First-principles data

Formula  Symmetry  System  Method  Remark  Atomic volume [A^3/atom]  observed
ordered Sn₀.₆₂₅Ge₀.₃₇₅  P4̄3m, #215  -  SevenNet-0 (machine-learned potential)  -  32  -
ordered Zr₀.₅Ti₀.₅S₂  P4̄m2, #115  -  SevenNet-l3i5 (machine-learned potential)  -  20  -
GaAlPSb  R3m, #160  -  PET-OMat-S (machine-learned potential)  -  25  -
ordered Sc₀.₈In₀.₂N  Immm, #71  +1.6% (010) biaxial strain  DFT (LDA)  -  11  -
In4PAs3  I-42m  -  DFT-PBE  -  29  -
ScIn₂AlO₆  Cm, #8  +2% (010) biaxial strain  r2SCAN+D3(BJ)  -  12  -
Zr₃GeO₈  Immm, #71  uniaxially strained by -2% along [010]  PET-MAD-S 1.6 (machine-learned potential)  -  12  unstrained Zr3GeO8 (I-42m): volume = 10.91 Å³/atom (diffraction)
body-centered cubic Ta  -  -  DFT-r2SCAN  -  18  volume = 18.01 Å³/atom (diffraction)
TiCoNiSi₂  I4̄m2, #119  -  DFT-PBE  -  13  -
BaMg₁₄Ga  Amm2, #38  -0.5% (010) biaxial strain  PET-OMat-S (machine-learned potential)  -  25  -
TiO₂  Fd3̄m, #227  -  DFT-PBE  -  25  TiO2 (P42/mnm): volume = 10.41 Å³/atom (diffraction)
Cu₆FeGeS₈  F4̄3m, #216  -1.6% (001) biaxial strain  DFT-PBEsol  -  17  -
Mg4S2TeSe  P-4m2  -  PET-OMat-S (machine-learned potential)  -  27  -
GeSnO4  Cmmm  -  PBEsol+U  -  11  -
ordered In₀.₅Al₁.₅O₃  R3, #146  -  SevenNet-0+D3(BJ) (machine-learned potential)  -  10  -
InCuO  Cmme, #67  -  DFT-PBE  doubtful: it relaxed to a cell whose proportions differ from the given one's by over 8%  19  -